DFT results

PBEsol run on rubidium manganese hydride Rb2MnH4 (I4/mmm) (remark: not the ground state; without LO-TO splitting) finished: maximum zone-center phonon frequency (no LO-TO splitting) = 1102 1/cm
OFR2 run on barium copper bromide Ba2CuBr6 (I4/mmm) finished: electronic density of states near the Fermi level (within about 0.2 eV) = 0.336 states/eV per atom
r2SCAN+rVV10 run on C10H8As3O6V (C2) finished: V/N = 12.7 Å³/atom
PBEsol run on K2TlPO4 (Imm2) finished: formation enthalpy = -2.02 eV per atom
PET-OMAD-S+D3(BJ) (machine-learned potential) run on C8H12N4 (P-1), at 1 GPa finished: V/N = 8.3 Å³/atom [observed: C8H12N4 (P-1) at ambient pressure: volume = 9.86 Å³/atom (183 K, diffraction)]
CHGNet 0.3.0 (machine-learned potential) run on thallium chromium fluoride Tl2CrF6 (P-3m1) finished: V/N = 16.5 Å³/atom
PBEsol run on NiAu4Cu3 (Pmmm) finished: formation enthalpy = -0.02 eV per atom
r2SCAN run on HfZnGa (P63/mmc), on the lattice of TiZnGa finished: average nearest-neighbor distance = 2.565 Å, ⟨d⟩ from the Hf site to its 14 NNs = 2.856 Å
HSE06 run on iron cobalt fluoride FeCoF6 (R-3) finished: calculated band gap = 3.88 eV
DD-r2SCANH run on iodine pentafluoride (Cmc21), ε_biax = +1% in the (001) plane finished: calculated band gap = 9.60 eV
r2SCAN+SOC run on Au2CuIn intermetallic (Pmmn) (remark: doubtful: it includes the strain energy of another functional's geometry) finished: formation enthalpy = -0.12 eV per atom
HSE06 run on CN (Pnnm), at 8 GPa finished: calculated minimum direct band gap = 6.228 eV, hole conductivity effective mass (directional harmonic mean) = 0.623 m0
r2SCAN+D3(BJ) run on CuBi intermetallic (Pmma), ε_biax = +2% in the (001) plane finished: distance from copper to the furthest atom in its first coordination sphere = 3.218 Å, relative change in the (001) interplanar spacing = -1.497 %
SevenNet-l3i5 (machine-learned potential) run on Cu4Co8Sn3Si (R-3m) finished: lowest Γ-point phonon frequency excluding acoustic modes (imaginary reported as negative) = 39.75 1/cm
r2SCAN run on manganese nickel molybdenum oxide Mn2NiMoO6 (R3) (remark: doubtful) finished: V/N = 10.3 Å³/atom
LDA run on HfPt2P2 (P-3m1) finished: electronic density of states near the Fermi level (within about 0.2 eV) = 0.499 states/eV per atom